We ran DFT-r2SCAN on CaMnO(AsO4) [C2/c, #15] and found that its volume is 11.9 Å³/atom.
When ScZr8Co9Ni3Sn9 [P31m, #157] is calculated with DFT-r2SCAN, the volume is 17.6 Å³/atom.
We ran DFT-r2SCAN on VCuSi [P21/c, #14] and found that its volume is 12.4 Å³/atom.
We ran DFT-HSE06 on LiAlTe2 (lithium aluminum telluride) [Pna21, #33] and found that its volume is 30.1 Å³/atom.
When LaVAl2 [Pmma] is calculated with DFT-r2SCAN, the volume is 22.3 Å³/atom.
We ran DFT-r2SCAN on InMoO [P-1] and found that its volume is 16.9 Å³/atom.
We ran DFT-r2SCAN on LiNb4O5 [Pmmn, #59] (no spin) and found that its volume is 11.0 Å³/atom.
When SnSe3 [I4/mmm] is calculated with r²SCAN+rVV10, the volume is 24.4 Å³/atom.
We ran r²SCANh on SrSb2 [P21/m, #11] and found that its volume is 32.6 Å³/atom.
We ran DFT-r2SCAN on Sc2SnGe [P63/mmc] and found that its volume is 23.9 Å³/atom.
In experiments on Cu2Sb (P4/nmm), the volume is 16.28 Å³/atom (diffraction). When Cu2Sb (dicopper antimonide) [P4/nmm, #129] (no spin) is calculated with r²SCAN+rVV10, the volume is 15.9 Å³/atom.
Experiment gives ZrSnS3 (Pnma) a volume of 23.63 Å³/atom (295 K, diffraction). When ZrSnS3 [Pnma, #62] is calculated with r²SCAN+rVV10, the volume is 24.0 Å³/atom.
When Y2IrO5 [C2/m, #12] is calculated with DFT-r2SCAN, the volume is 13.3 Å³/atom.
We ran r²SCAN+rVV10 on MnRu2Se5 [Pca21] and found that its volume is 18.0 Å³/atom.
We ran DFT-r2SCAN on Ba2OsC2 [I4/mmm, #139] and found that its volume is 28.6 Å³/atom.
When W3In [P4/nmm, #129] is calculated with DFT-r2SCAN, the volume is 18.4 Å³/atom.
When TiRuO4 [P21/c, #14] is calculated with DFT-r2SCAN, the volume is 10.5 Å³/atom.
When LiTaNb2N4 [Pmma, #51] is calculated with DFT-r2SCAN, the volume is 10.1 Å³/atom.
We ran r²SCAN+U+rVV10 on TiW2O7 [P21] and found that its volume is 11.3 Å³/atom.
We ran DFT-r2SCAN on BaLa3O3 [P4/nmm] and found that its volume is 23.6 Å³/atom.
We ran r²SCAN+D4 on LiAg3Se2 [P-3m1, #164] and found that its volume is 21.3 Å³/atom.
We ran DFT-r2SCAN on Ca3ScAlSb4 [Cmc21, #36] and found that its volume is 28.8 Å³/atom.
We ran DFT-r2SCAN on CaCuNiTe3 [P1, #1] and found that its volume is 25.7 Å³/atom.
We ran DFT-r2SCAN on GaAl2BN4 [P21, #4] and found that its volume is 10.1 Å³/atom.